Compound, Space group, Theory, Result, experimental value
calcium metavanadate (CaV2O6), "C2/c, #15", GGA-PBEsol, bulk modulus 38 GPa, "CaV2O6 (C2/m): bulk modulus 49.1 GPa (powder, high-pressure synchrotron X-ray diffraction)"
Cd2PbGeP4, "I-4, #82", MS-PBEl, heat of formation 0.02 eV per atom, -